Calculated properties

Calculations on orthorhombic AgAlS$_{2}$ (No. 38) (on the lattice of AgAlSe2) with r2SCAN+D4 (remark: doubtful: a control may not isolate what it is meant to, or may not be quite as described) yield a reflectance R at λ = 589 nm of 18.80 %, a refractive index at 589 nm of 2.476, an Im(ñ) at 589 nm of 0.338, a refractive index at 193 nm of 2.232 and an Im(ñ) at 193 nm of 1.335. In the lab, unstrained AgAlS2 (chalcopyrite, I-42d) shows a refractive index of 2.3.
With HSE06+D3, we obtain for triclinic C$_{6}$H$_{8}$N$_{10}$O$_{10}$ (No. 2) (+1.6% biaxial strain in the (010) plane) an a-axis lattice constant of 6.805 Å, a length of lattice vector b of 6.677 Å, a length of lattice vector c of 8.307 Å, a mass density of 1.806 g/cc, a mean nearest-neighbor separation of 1.203 Å and a shortest bond length from H to its first coordination sphere of 1.021 Å. When C6H8N10O10 (P-1) is measured, a = 6.713, b = 6.77, c = 8.138 Å (173 K, X-ray diffraction, on the paper's own axes).
Calculations on Mn4HgO5 (I4/m) (spins alternating (001) planes) with DFT (r2SCAN) yield a density of states within about 0.4 eV of the Fermi energy of 0.254 states/eV per atom, a maximum site-projected spin moment of 4.418 Bohr magnetons and an energy relative to the FM-initialized state of -34.77 meV per Mn atom.
Calculations on TaW3SSe7 (P3m1) (-1% uniaxial strain along [11-20]) with r2SCAN+D3(BJ) yield a density of states within about 0.4 eV of the Fermi energy of 0.198 states/eV per atom, a strain energy E$_{s}$ of 1.231 meV per atom and a σ$_{uniaxial}$ (tensile > 0) of -1.909 GPa.
Calculations on monoclinic Sc$_{6}$P$_{2}$SbAs$_{3}$ (No. 8) with DFT (PBEsol) yield a mean atomic volume of 20.0 Å³/atom.
Calculations on tetragonal BaMgCu (No. 129) (+2% biaxial strain in the (001) plane) with DFT-LDA yield a density of states within about 0.2 eV of the Fermi energy of 0.756 states/eV per atom.
Calculations on tetragonal CdPbSeTe (No. 129) (at 4 GPa) with MS-B86bl yield a mean atomic volume of 27.3 Å³/atom.
Calculations on Sc4Ru (R-3m) with DFT (PBEsol) yield a formation enthalpy of -0.22 eV/atom.
With DFT (PBEsol), we obtain for LiRuO3 (P21/m) a mean atomic volume of 11.6 Å³/atom.
Calculations on tetragonal IrPtAg$_{3}$Al$_{5}$ (No. 99) with MACE-MPA-0 (machine-learned potential) yield a mean atomic volume of 15.6 Å³/atom.
Calculations on Hf2Ti2Cd2AlGa (Pmm2) (on the lattice of Hf2Ti2In2AlGa) with HSE12 yield a density of states within about 0.4 eV of the Fermi energy of 0.639 states/eV per atom.
With PET-OMat-S+D3(BJ) (machine-learned potential), we obtain for monoclinic CH$_{3}$I (No. 14) (remark: doubtful: it relaxed to a cell whose proportions differ from the given one's by over 8%) a mean atomic volume of 16.2 Å³/atom.
Calculations on orthorhombic In$_{4}$B$_{3}$P$_{7}$ (No. 44) (at 6 GPa) with hybrid DFT (HSE06) yield a calculated band-gap energy of 0.98 eV.
With r2SCAN+D3(BJ), we obtain for monoclinic C$_{2}$I$_{4}$O$_{2}$Pt$_{2}$ (No. 15) (-2.25% biaxial strain in the (001) plane) a first-shell Pt bond distance (max.) of 1.845 Å.
Calculations on CrMn2Ni (Fm-3m) with PET-OMat-S (machine-learned potential) yield a lowest q = 0 optical phonon frequency ν$_{opt}$ (minus sign if imaginary) of 201.9 cm⁻¹.
With r2SCAN+rVV10, we obtain for V7Cr (I4/mmm) a mean atomic volume of 12.9 Å³/atom.